Calculated properties

At the DFT-r2SCAN level, a randomly substituted solid solution of Y0.125Gd0.875TaO4 (C2/c) shows an average volume per atom of 13 Å^3/atom.
According to DFT-r2SCAN, L12 NbRh3 has an average volume per atom of 14 Å^3/atom. When NbRh3 (Pm-3m) is measured, the volume is 14.43 Å³/atom (diffraction).